Simulation summary

Q: What does PET-OMat-S+D3(BJ) (machine-learned potential) give for HfZr2Se6 (space group P-31m) (P-31m order with 33% unlike pairs)?
A: The E_form is -1.34 eV per atom.

Q: What does WC give for Ge7Se6Te (space group C2/m)?
A: The E_form is -0.26 eV per atom.

Task: estimate the optB88-vdW result for GaInPAs (space group I-4m2).
Answer: E_form -0.27 eV per atom

Measurements on MoCo3 (P63/mmc) find a formation enthalpy of -21.2 kJ/mol, or -0.05493 eV/atom (298 K, solid-electrolyte emf data).
Q: What does DFT-PBEsol give for MoCo3 (space group P4/mmm)?
A: The E_form is 0.06 eV per atom.

Task: estimate the vdW-DF-cx result for Mn5Co6Ga (space group Cmmm) (remark: doubtful: it includes the strain energy of another functional's geometry).
Answer: E_form -0.07 eV per atom

Q: What does PET-MAD-S 1.6 (machine-learned potential) give for Au2SbSe (space group R-3m)?
A: The E_form is 0.02 eV per atom.

Q: What does r2SCAN+SOC give for Pb2CdSnS4 (space group R-3m)?
A: The E_form is -0.56 eV per atom.

Task: estimate the DFT-r2SCAN result for Al2Ga2BP5 (space group R3m) (14% unlike-species pairs, R3m ordering).
Answer: E_form -0.44 eV per atom